TiSiO4 (P2), -3% biaxial strain in the (100) plane / B3LYP / calculated energy band gap: 6.03 eV
TiO2 (P42/nmc), on the lattice of ZrO2 / GW (G0W0 from LDA) / calculated energy band gap: 2.80 eV; vs lab value: unstrained TiO2 (phase not stated): band gap = 3.03 eV (300 K)
MoSeTe (P3m1) / PBE0@PBE / calculated energy band gap: 1.43 eV
HfZrGe2O8 (C222) / r2SCAN / cell volume per atom: 12.3 Å³ per atom
lead gallium niobium oxide (Pb2GaNbO6) (Amm2) / PBE / harmonic average of the effective mass of holes over crystal directions: 0.507 m_e
Mn2AlSb (P21), +2% uniaxial strain along [001] / PBEsol / net magnetic moment μ: 1.08 μB/atom
YHg (R-3m) / PET-OMat-S (machine-learned potential) / elastic Debye temperature θD: 177.9 K
tetragonal WO3 (P4/nmm), +2.25% uniaxial strain along [001] / PET-OMat-S (machine-learned potential) (remark: doubtful) / E_strained − E_unstrained: 4.592 meV/atom / uniaxial stress σ (positive in tension): 4.060 GPa
Ni-In-Bi compound Ni2InBi (Pmm2), at 4 GPa / optB88-vdW / N(E) within ~0.2 eV of EF: 0.417 states/eV per atom / Fermi-surface average of vF: 5.352 10⁵ m/s
PbHg2ZnTe4 (Aem2) / MACE-MPA-0 (machine-learned potential) / K0: 32 GPa
indium gallium aluminum phosphide (InGa3Al2P6) (P3m1) / SevenNet-0 (machine-learned potential) / K0: 72 GPa
wurtzite BP (P63mc), -1.5% uniaxial strain along [11-20] / HSE06 / calculated energy band gap: 1.57 eV; vs lab value: unstrained BP (F-43m): band gap = 2.0 eV (300 K)
Hf4Al2CN (P-3m1), +0.5% biaxial strain in the (0001) plane / LDA / N(E) within ~0.2 eV of EF: 0.356 states/eV per atom / E_strained − E_unstrained: 0.711 meV/atom / mean in-plane stress (negative in compression): 1.501 GPa
iridium platinum palladium silicide (Ir2PtPdSi4) (Pm) / LAK / cell volume per atom: 14.9 Å³ per atom
A15 Mo3Ge (Pm-3n), on the lattice of Mo3Si / PBEsol / N(E) within ~0.2 eV of EF: 0.513 states/eV per atom
PbSn4Te5 (I4/mmm), +1% biaxial strain in the (100) plane / r2SCAN / c lattice constant: 32.34 Å / volumetric mass density: 6.571 g cm⁻³ / nearest-neighbor distance averaged over all atoms: 3.198 Å / minimum first-shell coordination distance d_min of Te: 3.187 Å / distance from Te to its farthest first-shell neighbor: 3.291 Å / perpendicular strain ε⊥ along the (100) normal: -0.612 %